First-principles data

Q: What does LDA give for a neutral Bi vacancy in Bi2O2Se (space group I4/mmm) (25-atom cell) (remark: doubtful: the moment doesn't fit the electron count, so bands are partly filled on this k-mesh)?
A: The computed width of the largest electronic gap close to E_F is 0.946 eV and the computed energy gap between occupied and unoccupied states is 0.000 eV.

Q: What does MS2 give for a freestanding sheet of WMoS2Se2 (space group #8) (1L nanosheet)?
A: The computed E_g (direct) is 1.606 eV.
Experimentally, WMoS2Se2 (alloy, P63/mmc) has an optical gap of 1.74 eV (nanostructure, UV-Vis absorbance).

Task: estimate the PBE result for MgCd2Zn3O6(10-10) (space group #157) (d_slab = 15.3 Å).
Answer: electron affinity χ 4.77 eV

Q: What does TPSS give for a (100) slab of hafnium oxide (HfO2) (roughly 7 angstroms thick)?
A: The ionization energy is 5.72 eV.

Q: What does PBE give for the (110) surface of RuO2 (space group Pa-3) (5.1 Å film)?
A: The D(E) averaged from about 0.2 eV below to about 0.2 eV above E_F is 0.614 states/eV per atom.

Task: estimate the PBEsol result for K2NiF4-type barium orthoplumbate(001) (d_slab = 13.3 Å).
Answer: surface energy σ 0.59 J m-2

Task: estimate the r2SCAN+D4 result for a freestanding sheet of brucite MgH2O2 (number of layers: 5).
Answer: ionization energy 4.73 eV

Task: estimate the PBE result for the (11-20) surface of ferroelectric LiTaO3 (space group R3c) (10.4 Å film).
Answer: average nearest-neighbour interatomic distance 1.906 Å, height difference between the highest and lowest nuclei in the film 9.836 Å and minimum atomic pair distance r_min 1.804 Å